Computed values

Experimentally, BaGeF6 (R-3m) has a volume of 13.63 Å³/atom (diffraction). Within DFT-r2SCAN, BaGeF$_6$ [Fm-3m] is found to have a volume per atom of 21 Å^3/atom.